Computed values

At the r2SCAN level, iridium on the cobalt site (Ir_Co) in full-Heusler GaCo2V (25% Ir) shows an a-axis lattice constant of 5.829 Å, an average of the 8 shortest interatomic distances from the doping site of 2.561 Å and a volumetric strain based on volume per atom of 5.949 %.

At the r2SCAN level, tantalum on the germanium site (TaGe) in lithium niobate-type ZnGeO3 (1 in 8) shows an a-axis lattice constant of 5.063 Å, a cell parameter along the c axis of 13.32 Å, an average of the 6 shortest interatomic distances from the doping site of 1.985 Å and a volumetric strain based on volume per atom of 3.927 %.

At the r2SCAN level, CsAgPSe3 (space group P21/c) shows an a-axis lattice constant of 6.866 Å, a lattice parameter b of 12.67 Å and a cell parameter along the c axis of 10.44 Å. Measurements on CsAgPSe3 (P21/c) find a = 6.807, b = 12.517 Å (single crystal, 296 K, single-crystal X-ray diffraction, on the paper's own axes).

According to r2SCAN, sodium on the strontium site (NaSr) (site 3 of 3) in ordered Ba0.125Sr0.875TiO3 (space group Pm-3m) (1 in 7) has an a-axis lattice constant of 7.837 Å and a volumetric strain based on volume per atom of -0.409 %.

At the r2SCAN level, NiRh3 (space group Pm-3m) shows an a-axis lattice constant of 3.744 Å.

According to HSE06, titanium on the scandium site (TiSc) in ScK3Cl6 (space group R-3) (1 in 4) has an a-axis lattice constant of 7.720 Å, a cell parameter along the c axis of 17.98 Å, an average of the 6 shortest interatomic distances from the doping site of 2.443 Å and a volumetric strain based on volume per atom of -0.791 %.

According to r2SCAN, lead on the titanium site (PbTi) in FeTiK2O6 (space group P4mm) (1 in 4) has an a-axis lattice constant of 3.625 Å, a cell parameter along the c axis of 10.76 Å, an average of the 5 shortest interatomic distances from the doping site of 2.103 Å and a volumetric strain based on volume per atom of 2.473 %.

At the r2SCAN level, Cu substituting for V in Ta2VO6 (space group P42/mnm) (1 in 4) (remark: not the ground state) shows an a-axis lattice constant of 4.757 Å, a cell parameter along the c axis of 9.132 Å, an average of the 6 shortest interatomic distances from the doping site of 2.161 Å and a volumetric strain based on volume per atom of -0.388 %.

According to r2SCAN, Al2InNiRh2Hf3 (space group Cm) has an a-axis lattice constant of 7.349 Å, a lattice parameter b of 12.64 Å and a cell parameter along the c axis of 3.271 Å.

According to r2SCAN, GaSc3Mg2O8 (space group Cm) has an a-axis lattice constant of 17.05 Å, a lattice parameter b of 3.336 Å and a cell parameter along the c axis of 5.781 Å.

At the r2SCAN level, scandium on the zirconium site (ScZr) in NbZrHf2N4 (space group R-3m) (1 in 4) shows an a-axis lattice constant of 3.195 Å, a cell parameter along the c axis of 31.12 Å, an average of the 6 shortest interatomic distances from the doping site of 2.284 Å and a volumetric strain based on volume per atom of -0.419 %.

According to r2SCAN, Cu substituting for Ag (site 2 of 2) in MgAg2SnTe4 (space group I-4) (1 in 8) has an a-axis lattice constant of 6.468 Å, a cell parameter along the c axis of 12.70 Å, an average of the 4 shortest interatomic distances from the doping site of 2.646 Å and a volumetric strain based on volume per atom of -1.437 %.

According to PBEsol, GaNiPt2 (space group P4/mmm) has an a-axis lattice constant of 3.870 Å and a cell parameter along the c axis of 3.612 Å.

According to PBEsol, cobalt on the nickel site (CoNi) (site 5 of 5) in Ni6FeMn (space group P4/mmm) (4.17% Co) has an a-axis lattice constant of 3.491 Å, a cell parameter along the c axis of 14.05 Å, an average of the 12 shortest interatomic distances from the doping site of 2.467 Å and a volumetric strain based on volume per atom of -0.152 %.

According to r²SCAN+D3(BJ), TaMo3Se8 (space group Imm2) has an a-axis lattice constant of 3.342 Å, a lattice parameter b of 25.79 Å and a cell parameter along the c axis of 5.795 Å.

At the r2SCAN level, PtW4Ta5 (space group P4/mmm) shows an a-axis lattice constant of 3.251 Å, a cell parameter along the c axis of 15.91 Å, a density of 18.13 g/cm³, an average nearest-neighbour interatomic distance of 2.781 Å and a shortest interatomic distance of 2.746 Å.